Computed values

formula	symmetry	case	functional	remark	result	lab value
Na2Ge2Se5	Cmcm	-2.4% uniaxial strain along [010]	PBEsol	-	E_strain 0.812 meV atom⁻¹; uniaxial stress σ (positive in tension) -0.321 GPa	-
HfSiO4 (hafnium silicate)	Fmmm	+2.4% biaxial strain in the (100) plane	HSE06@PBE	-	computed energy band gap 5.6 eV	unstrained HfSiO4 (amorphous): band gap = 6.0 eV
WC-type niobium nitride	P-6m2	-	optB88-vdW	-	electronic density of states near the Fermi level (within about 0.2 eV) 0.114 states/eV per atom	-
L10 FePd	P4/mmm	spins alternating (110) planes	PBEsol	-	electronic density of states near the Fermi level (within about 0.4 eV) 1.764 states/eV per atom; maximum local spin moment 2.744 μB; total energy with respect to the ferromagnetically initialised solution 307.4 meV per Fe atom	FePd (P4/mmm): ordered moment = 3.01 μB (for Fe, extrapolated from room temperature to 0 K, by neutron diffraction)
Cd2SeTe	P3m1	-	PBE+D3(BJ)	without LO-TO splitting	highest Γ-point phonon frequency 176 1/cm	-
PtF2 (platinum difluoride)	P42/mnm	-	PBE	doubtful: it relaxed to a cell whose proportions differ from the given one's by over 8%	volume 15 Å3/atom	-
InGaZnO4 (IGZO)	R3m	-1.6% biaxial strain in the (0001) plane	r2SCAN+rVV10	doubtful	direction-averaged hole mass mh (harmonic mean) 1.189 m_0	-
GaAs (gallium arsenide)	-	+1% biaxial strain in the (110) plane	PBE+D4	-	E_strain 2.199 meV atom⁻¹; direction-averaged in-plane stress σip (positive for tension) 1.505 GPa	-
Mg6CuSb	Amm2	-	PET-OMat-S (machine-learned potential)	-	formation energy per atom 0.0 eV per atom	-
K3RbNa4Se4	P-43m	-	PET-OMat-S (machine-learned potential)	without LO-TO splitting	highest Γ-point phonon frequency 172 1/cm	-
InGaAs2	P3m1	+1.6% biaxial strain in the (0001) plane, other dimensions held	r2SCAN+SOC	-	computed energy band gap 0.0 eV	Ga0.5In0.5As (alloy, F-43m): band gap = 0.72 eV (polycrystal, 300 K, direct, n = 5e16 to 2.5e18 cm-3, photoconductivity)
Ba2FeNbO6 (barium iron niobate)	Amm2	spins alternating (001) planes	PBE	-	net spin moment 0.0 Bohr magnetons per atom	-